Simulation summary

Crystal  Symmetry  Case  Theory  Calculated smallest direct gap [eV]  measured
Rb2PtS2  Immm, No. 71  -  HSE06@PBE  2.903  -
1T-PtS2  P-3m1, No. 164  on the lattice of PtSe2  HSE  1.123  -
WMoS4  P-6m2, No. 187  -  LDA  1.552  Mo0.5W0.5S2 (alloy, 2H, P63/mmc): smallest direct gap = 1.94 eV (80 K, reflectance spectroscopy)
zinc-blende ZnS  F-43m, No. 216  -  GGA-PBEsol  2.094  band gap = 3.54 eV (sphalerite, 298 K)